DFT results

At the PET-OMat-S (machine-learned potential) level, BaRh$_3$Pb$_2$ (P6/mmm) shows an atomic volume of 22.9 Å³ per atom.

According to DFT (PBEsol), Ti$_2$Ni$_3$ (I4/mmm) has an atomic volume of 12.5 Å³ per atom.

According to mBEEF, RuNi (P4/nmm) has an atomic volume of 11.9 Å³ per atom.

At the DFT (PBEsol) level, Ir$_2$Si (Pnma) shows an atomic volume of 13.4 Å³ per atom.

According to r2SCAN+D3(BJ), NbMoS$_4$ (R$\bar{3}$m) (m/n superlattice, m = 2, n = 2) has an atomic volume of 18.8 Å³ per atom.

According to TM, BiSbO$_4$ (I4$_1$/a) has an atomic volume of 13.6 Å³ per atom. Experiment gives BiSbO4 (C2/c) a volume of 12.86 Å³/atom (293 K, diffraction).

According to MACE-MPA-0 (machine-learned potential), Rh$_6$CoNi (P4/mmm) (m/n superlattice, m = 1, n = 1) has an atomic volume of 13.6 Å³ per atom.

At the r2SCAN meta-GGA level, NbPd$_2$Al (P6$_3$/mmc) shows an atomic volume of 16.1 Å³ per atom.

At the DFT (PBEsol) level, YScC$_3$N$_6$ (Cm) (m/n superlattice, m = 1, n = 1) shows an atomic volume of 11.6 Å³ per atom.

According to DFT-LDA, K$_2$ScInO$_4$ (P$\bar{3}$m1) (m/n superlattice, m = 1, n = 1) has an atomic volume of 13.3 Å³ per atom.

At the PET-OMat-S (machine-learned potential) level, Fe$_3$Ge (Pm$\bar{3}$n) shows an atomic volume of 12.0 Å³ per atom. Measurements on Fe3Ge (P63/mmc) find a volume of 12.21 Å³/atom (diffraction).

At the r2SCAN meta-GGA level, ordered Ba$_{0.5}$Sr$_{0.5}$NiZnSi$_2$ (C222) shows an atomic volume of 18.2 Å³ per atom.

At the r2SCAN meta-GGA level, SrS$_3$ (Aea2) shows an atomic volume of 25.2 Å³ per atom.

At the SevenNet-l3i5 (machine-learned potential) level, ZnPd$_3$ (P6$_3$/mmc) shows an atomic volume of 15.2 Å³ per atom.

At the MACE-MPA-0 (machine-learned potential) level, ZrScCu$_4$Ag$_6$ (Pmn2$_1$) (m/n superlattice, m = 2, n = 2) shows an atomic volume of 16.7 Å³ per atom.

According to r2SCAN meta-GGA, ZrNi$_2$SiGe (P4/mmm) (m/n superlattice, m = 2, n = 2) has an atomic volume of 14.1 Å³ per atom.

According to EAM (force field), W2Pt2AlCu (P21/m) (2 + 2 superlattice) has an atomic volume of 15.3 Å³ per atom.

At the DFT (PBEsol) level, LaPrFe$_2$Ge$_6$ (Pmn2$_1$) (m/n superlattice, m = 2, n = 2) shows an atomic volume of 17.9 Å³ per atom.

At the DFT (PBEsol) level, BaAg$_2$Ge$_2$ (I4/mmm) shows an atomic volume of 22.1 Å³ per atom. As measured, BaAg2Ge2 (I4/mmm) has a volume of 22.42 Å³/atom (diffraction).

At the MACE-MPA-0 (machine-learned potential) level, HfZrIr$_3$Ni$_3$ (Pmm2) (m/n superlattice, m = 1, n = 1) shows an atomic volume of 14.6 Å³ per atom.

According to DFT (PBEsol), A15 V$_3$Al has an atomic volume of 13.5 Å³ per atom.

At the MACE-MPA-0 (machine-learned potential) level, PtRhIn4 (Pmmn) (2 + 2 superlattice) shows an atomic volume of 22.3 Å³ per atom.

At the MACE-MPA-0 (machine-learned potential) level, FePtCo$_2$Mn$_4$Pd$_4$ (P1) (m/n superlattice, m = 4, n = 4) shows an atomic volume of 13.9 Å³ per atom.

At the DFT-LDA level, ordered Al$_{0.5}$In$_{0.5}$B$_2$ (Pmmm) (m/n superlattice, m = 1, n = 1) shows an atomic volume of 9.8 Å³ per atom.

According to r2SCAN meta-GGA, TaWN (P4/nmm) has an atomic volume of 12.5 Å³ per atom.

At the HSE06 hybrid DFT level, Sc$_2$AuCd (P4/mmm) shows an atomic volume of 20.7 Å³ per atom.

At the PET-OMat-S (machine-learned potential) level, IrCd$_2$Sn$_2$ (P4/nbm) (m/n superlattice, m = 2, n = 2) shows an atomic volume of 24.5 Å³ per atom.

According to DFT (PBEsol), UCo2Ni2Sn (Imm2) (1 + 1 superlattice) has an atomic volume of 13.6 Å³ per atom.

According to r2SCAN+D3(BJ), ordered Si$_{0.5}$Ge$_{0.5}$SeS (P2$_1$) (m/n superlattice, m = 2, n = 2) has an atomic volume of 25.5 Å³ per atom.

At the rev-vdW-DF2 level, Ti2I5Br (No. 38) shows an atomic volume of 33.8 Å³ per atom.

According to r2SCAN meta-GGA, ordered Ba$_{0.5}$Ca$_{0.5}$Pt$_2$BiSb (P2$_1$/m) (m/n superlattice, m = 2, n = 2) has an atomic volume of 24.6 Å³ per atom.

According to r2SCAN meta-GGA, ordered IrRh$_2$Al$_{1.5}$Ga$_{1.5}$ (Pmmm) (m/n superlattice, m = 1, n = 1) has an atomic volume of 13.4 Å³ per atom.